Simulation summary

Task: estimate the r2SCAN meta-GGA result for Pb16Zr12Ti3RuO48 in P1, triclinic (remark: the magnetic order is undecided).
Answer: net moment 0.03 μB per atom

Task: estimate the r2SCAN+rVV10 result for PbY2O2 in I4/mmm, tetragonal.
Answer: net moment 0.00 μB per atom

Task: estimate the r2SCAN meta-GGA result for the LuMnSn2(001) surface in Pbam, orthorhombic (remark: on (001), next to Lu and Mn).
Answer: energy of H2O's fragments side by side in r2SCAN -2.61 eV

Q: What does the study of doping limits (r2SCAN, against HSE06's band edges) give for yttrium pyrogermanate in P41212, tetragonal?
A: The p-type doping limit above the valence-band top is 1.94 eV and the n-type doping limit below the conduction-band bottom is 0.97 eV.

Q: What does r2SCAN+rVV10 give for CuHg2GaSe4 in I-4 (elements: metals)?
A: The energy of the cheapest swap of two unlike atoms is 0.20 eV.

Task: estimate the r2SCANh result for Ca12Bi7Ge12SbO48 in R3, rhombohedral (spin polarisation off).
Answer: theoretical band gap 3.73 eV

Task: estimate the r2SCAN meta-GGA result for Cu2O in Pn-3m (remark: no self-trapped carrier was found).
Answer: hole self-trapping energy 0.00 eV

Task: estimate the r2SCAN meta-GGA result for MgGeP2 in I-42d.
Answer: bulk modulus 72 GPa

Q: What does r2SCAN+U give for NiTiTeO6 in P-31c?
A: The density is 5.56 g/cm³ and the energy above competing phases is 56 meV/atom.

Q: What does DD-r2SCANH with spin-orbit coupling give for La8BiSc7O24 in P-1, triclinic?
A: The theoretical band gap is 4.40 eV.

Task: estimate the G0W0 from HSE06 result for CuAlTe2 in I-42d (start: HSE06).
Answer: least direct gap by G0W0 from HSE06 2.44 eV and excess of the least direct gap over the band gap by G0W0 from HSE06 0.00 eV
In experiments on it, the band gap is 2.06 eV.

Task: estimate the HSE06 hybrid DFT result for K4ZnAs2 in R-3m, rhombohedral.
Answer: theoretical band gap 1.43 eV

Q: What does r2SCAN meta-GGA give for Ni3RuSi4 in R3, rhombohedral?
A: The mean energy of a set of vacancies is 0.28 eV.

Task: estimate the r2SCAN meta-GGA result for the KAu4Sn2(310) surface in I-4c2, tetragonal.
Answer: surface energy 0.47 J/m²

Q: What does r2SCAN meta-GGA give for Al4SiC4 in P63mc, hexagonal?
A: The bulk modulus is 163 GPa.
When it is measured, the bulk modulus is 182 GPa (powder, 295 K, energy-dispersive synchrotron X-ray diffraction to 6 GPa).

Task: estimate the r2SCAN+U result for NaMoO3 in P21/c, monoclinic.
Answer: density 4.88 g/cm³, energy above competing phases 59 meV/atom and states at Fermi level 0.10 per eV per atom